Task: estimate the r²SCAN result for rhombohedral Al7As6N (space group R3m).
Answer: ΔHf -0.56 eV atom⁻¹

Q: What does PET-MAD-S 1.6 (machine-learned potential) give for rhombohedral silicon phosphide (space group R3m) (remark: doubtful: it includes the strain energy of another functional's geometry)?
A: The ΔHf is -0.17 eV atom⁻¹.
Experiment gives SiP (Cmc21) a formation enthalpy of -62 kJ/mol (298 K, relative to white phosphorus).

Q: What does HSE give for trigonal Li2Nb2SSe3 (space group P3m1) (-3% uniaxial strain parallel to [11-20])?
A: The avg. transverse strain εT is 0.665 %.

Q: What does r²SCAN give for cubic MgY3C (magnesium yttrium carbide) (space group Pm-3m)?
A: The direction-averaged Drude plasma frequency is 2.165 eV and the mean ρ0 × λ over crystal directions is 17.20 10⁻¹⁶ Ω m².

Q: What does RS-DDH give for tetragonal In2LiSbTe2 (space group I-4m2) ((110) biaxial strain, ε = -0.75%)?
A: The calculated VBM–CBM gap is 1.07 eV.

Task: estimate the GGA-PBEsol result for chalcopyrite MgSiP2 (space group I-42d).
Answer: cell volume per atom 20.7 Å^3/atom
When it is measured, the volume is 20.65 Å³/atom (diffraction).

Q: What does HSE give for cubic PRhS (space group P2_13)?
A: The calculated VBM–CBM gap is 2.24 eV.

Q: What does GGA-PBEsol give for trigonal TiV3C2 (titanium vanadium carbide) (space group P3m1) (lattice fixed to that of TiTa3C2)?
A: The electronic density of states near the Fermi level (within about 0.2 eV) is 1.075 states/eV per atom, the spin polarization near the Fermi level is -2.67 %, the highest spin moment of any atom is 0.249 Bohr magnetons, the direction-averaged Drude plasma frequency is 2.047 eV, the in-plane Drude plasma frequency is 1.891 eV and the unscreened plasma frequency along c is 2.328 eV.